First-principles data

1. Ga$_{3}$AlP$_{3}$Sb [No. 25]: GFN1-xTB (tight binding) elastic Debye temperature 318.4 K
2. Ga$_{2}$AlP$_{3}$ [No. 119], +1% [100] uniaxial strain, lateral dimensions fixed: MACE-MPA-0 (machine-learned potential) energy relative to the unstrained cell 0.974 meV/atom, uniaxial stress, positive in tension 1.482 GPa
3. gallium(II) telluride (GaTe), freestanding sheet, uniaxially strained in-plane by +6%, normal to a shortest lattice vector: r²SCAN ionization potential 5.45 eV
4. Pb2TiMoO6 [Fm-3m, #225]: optB88-vdW formation energy -2.33 eV/atom
5. InNO$_{4}$ [No. 154], [11$\bar{2}$0] axis strained uniaxially by -3%: HSE06@PBE calculated smallest direct gap 3.837 eV
6. Mg$_{2}$SSe [No. 156], +2% [0001] uniaxial strain, lateral dimensions fixed: GGA-PBEsol energy relative to the unstrained cell 2.187 meV/atom, uniaxial stress, positive in tension 1.480 GPa
7. InGa$_{2}$Al$_{3}$Sb$_{6}$ [No. 8]: PET-MAD-S 1.6 (machine-learned potential) (remark: without LO-TO splitting) highest zone-center phonon 318 cm-1
8. Hf$_{2}$Nb$_{2}$TaC$_{5}$ [No. 160]: SevenNet-l3i5 (machine-learned potential) elastic constant C44 186.3 GPa, Poisson's ratio (Hill average) 0.252, longitudinal speed of sound in a polycrystal 6.718 km/s, transverse speed of sound in a polycrystal 3.868 km/s, elastic Debye temperature 561.5 K
9. InAl$_{4}$Sb$_{5}$ [No. 160], external pressure of 3 GPa: r2SCAN+rVV10 volume 28.9 Å³/atom
10. MnCuCd2 [P4/mmm]: r²SCAN density of states within about 0.2 eV of the Fermi level 0.381 states/eV per atom, mean Fermi velocity 7.474 10⁵ m/s, spin polarisation near the Fermi level -31.04 %, largest spin moment on one atom 3.951 μB
11. L21 TiCo$_{2}$Sn, external pressure of 4.5 GPa: MACE-MPA-0 (machine-learned potential) volume 13.5 Å³/atom [observed: TiCo2Sn (Fm-3m) at ambient pressure: volume = 14.02 Å³/atom (diffraction)]
12. Fe$_{2}$CoCu [No. 10], (001) in-plane biaxial strain of +1.2%: GGA-PBEsol magnetic moment 1.69 μB/atom